DFT results

1. wurtzite SiGe (P63mc): SevenNet-l3i5 (machine-learned potential) cell volume per atom 22 Å3/atom
2. hexagonal HfWN2 (P-6m2), under uniaxial strain of -2.4% in the [0001] direction: PET-MAD-S 1.6 (machine-learned potential) cell volume per atom 10 Å3/atom
3. Sn3Ge3As8 (R-3m), at 0.5 GPa: r2SCAN+D3(BJ)-ATM cell volume per atom 24 Å3/atom
4. orthorhombic Sc3IrC4 (Immm): SevenNet-0 (machine-learned potential) cell volume per atom 12 Å3/atom; vs measured: Sc3IrC4 (C2/m): volume 11.57 Å³/atom (diffraction)
5. rhombohedral In2Al2BN5 (R3m), at a pressure of 3 GPa: PET-OMat-S (machine-learned potential) cell volume per atom 12 Å3/atom
6. tetragonal AgLiMnS2 (I-4m2): PET-OMat-S (machine-learned potential) (remark: not the ground state) cell volume per atom 18 Å3/atom
7. α-SnO, (001)-plane biaxial strain: +1.5%: rev-vdW-DF2 cell volume per atom 18 Å3/atom; vs measured: unstrained SnO (P4/nmm): volume 17.46 Å³/atom (diffraction)
8. kyanite (Al2SiO5): DFT-PBEsol cell volume per atom 9 Å3/atom; vs measured: volume 9.14 Å³/atom (diffraction)
9. orthorhombic HfWO5 (Pmn21), (100)-plane biaxial strain: +1%: DFT-PBE cell volume per atom 15 Å3/atom
10. monoclinic TiSn3S4Se4 (C2/m), under uniaxial strain of -2.4% in the [001] direction: PET-OMat-S (machine-learned potential) cell volume per atom 25 Å3/atom
11. double perovskite Sr2CuTeO6: r2SCAN+rVV10 cell volume per atom 12 Å3/atom; vs measured: volume 12.49 Å³/atom (diffraction)
12. rh-In2O3, (11-20)-plane biaxial strain: +2%: PBE+D3(BJ) cell volume per atom 13 Å3/atom; vs measured: unstrained In2O3 (R-3c): volume 12.61 Å³/atom (diffraction)
13. antiperovskite Sc3InC: SevenNet-l3i5 (machine-learned potential) cell volume per atom 19 Å3/atom
14. Sc2H3P3O9 (P63/m): SevenNet-0 (machine-learned potential) cell volume per atom 15 Å3/atom; vs measured: volume 13.52 Å³/atom (293 K, diffraction)
15. trigonal GeSi3 (P3m1): GFN1-xTB (tight binding) cell volume per atom 23 Å3/atom
16. rhombohedral CuIn (R-3m): DFT-PBEsol cell volume per atom 17 Å3/atom
17. cubic TiO2 (Fd-3m): rigid-ion Morse (force field) cell volume per atom 23 Å3/atom; vs measured: TiO2 (P42/mnm): volume 10.39 Å³/atom (300 K, diffraction)
18. tetragonal In4NPAs2 (P-42m), at a pressure of 1 GPa: DFT-PBEsol cell volume per atom 23 Å3/atom
19. orthorhombic MgZnSeTe (Pmm2), (001)-plane biaxial strain: +1.5%: PBEsol+U cell volume per atom 27 Å3/atom
20. trigonal Hg6SeS2Te3 (P31m): DFT-r2SCAN cell volume per atom 31 Å3/atom
21. tetragonal Ba2FeNbO6 (P4/mmm), (110)-plane biaxial strain: +1.6%: DFT-PBEsol cell volume per atom 13 Å3/atom
22. monoclinic SnSSe (Cc), under uniaxial strain of -1.6% in the [010] direction: MACE-MPA-0 (machine-learned potential) cell volume per atom 31 Å3/atom
23. rhombohedral InGaPAs (R3m), (0001)-plane biaxial strain: +1.2%: PET-MAD-S 1.6 (machine-learned potential) cell volume per atom 25 Å3/atom
24. GdLuO3 (P3m1): MACE-MPA-0 (machine-learned potential) cell volume per atom 14 Å3/atom
25. rock-salt HfN (Fm-3m), (001)-plane biaxial strain: -3%: SCAN cell volume per atom 11 Å3/atom; vs measured: unstrained HfN (Fm-3m): volume 11.53 Å³/atom (diffraction)
26. antifluorite Rb2S, at a pressure of 6 GPa: PET-MAD-S 1.6 (machine-learned potential) cell volume per atom 31 Å3/atom; vs measured: Rb2S (Fm-3m) at ambient pressure: volume 37.31 Å³/atom (diffraction)
27. rhombohedral MnFeO3 (R3c): SevenNet-0 (machine-learned potential) (remark: not the ground state) cell volume per atom 11 Å3/atom
28. tetragonal Zn4ZrBi2As2 (P4/mmm): r2SCAN+SOC cell volume per atom 23 Å3/atom
29. orthorhombic Re2Ag (Fmmm): PET-OMAD-S (machine-learned potential) cell volume per atom 15 Å3/atom
30. cubic CeZrNi4 (F-43m): DFT (LDA) cell volume per atom 14 Å3/atom
31. monoclinic SnSiO4 (P2), (100)-plane biaxial strain: +0.8%: PBE+D3(BJ) cell volume per atom 14 Å3/atom
32. triclinic Pt2SSe3 (P-1): optB88-vdW (remark: doubtful: it relaxed to a cell whose proportions differ from the given one's by over 8%) cell volume per atom 21 Å3/atom